DFT results

Crystal & Symmetry & Method & Shear modulus (Hill average) [GPa] & Young's modulus (Hill average) [GPa] & Elastic constant C11 [GPa] & Elastic constant C12 [GPa] & Elastic constant C44 [GPa] & Poisson's ratio (Hill average) & expt. \\
\hline
α′-Ag$_{3}$In & Pm-3m, no. 221 & GGA-PBE & 20.60 & 56.86 & 91.59 & 73.08 & 34.90 & 0.380 & Ag3In (alloy, P63/mmc): Young's modulus 82.3 GPa (303 K, nanoindentation) \\